First-principles data

TlSbTe2 (R-3m) by r2SCAN+rVV10 -> V/N 33 Å3/atom [experiment: volume 32.93 Å³/atom (diffraction)]
LaHBr2 (P6_3/mmc) by r2SCAN+rVV10 -> V/N 25 Å3/atom
CuGeON (Pmc2_1) by r2SCAN -> V/N 13 Å3/atom
NaZr2VF11 (C2/m) by r2SCAN+U -> V/N 14 Å3/atom
SrPtIrO6 (P312) by r2SCAN -> V/N 14 Å3/atom
ThRh2B2C (I4/mmm) by r2SCAN -> V/N 13 Å3/atom
SrZn2As2 (P-3m1) by r2SCAN -> V/N 22 Å3/atom
Mg2TeO5 (C2/c) by r2SCAN -> V/N 11 Å3/atom
MgNi2P (Pnma) by r2SCAN -> V/N 13 Å3/atom
LuWO4 (P2/c) by r2SCAN+U -> V/N 12 Å3/atom
InCl (Cmcm) by r2SCAN+rVV10 -> V/N 28 Å3/atom [experiment: InCl (P213): volume 29.56 Å³/atom (diffraction)]
Er3GaS6 (Cmc2_1) by r2SCAN -> V/N 22 Å3/atom [experiment: volume 21.75 Å³/atom (diffraction)]
alpha-V3S by r2SCAN -> V/N 12 Å3/atom [experiment: volume 12.86 Å³/atom (diffraction)]
CaPdF5 (C2/c) by r2SCAN -> V/N 15 Å3/atom
Ca2ZnP2 (Cmc2_1) by r2SCAN -> V/N 22 Å3/atom
SrRuO3 (P21/m) by r2SCAN -> V/N 13 Å3/atom [experiment: SrRuO3 (Pnma): volume 12.08 Å³/atom (diffraction)]
ordered Cd0.75Zn0.25O (Pmn2_1) by r2SCAN -> V/N 15 Å3/atom
CdIn4Br6 (P4/mnc) by r2SCAN+rVV10 -> V/N 30 Å3/atom
LiEu(SO4)2 (P-4n2) by r2SCAN -> V/N 15 Å3/atom [experiment: LiEu(SO4)2 (Pnn2): volume 13.51 Å³/atom (diffraction)]
strontium metatantalate (P4/mmm) by r2SCAN -> V/N 14 Å3/atom [experiment: SrTa2O6 (Pnma): volume 13.12 Å³/atom (diffraction)]
Ba2YAuO6 (Fm-3m) by r2SCAN -> V/N 15 Å3/atom
CaSnN2 (R-3m) by r2SCAN -> V/N 13 Å3/atom
MnTi2S6 (P-3m1) by r2SCAN+rVV10 -> V/N 19 Å3/atom
NiAuF (Pmn2_1) by r2SCAN -> V/N 14 Å3/atom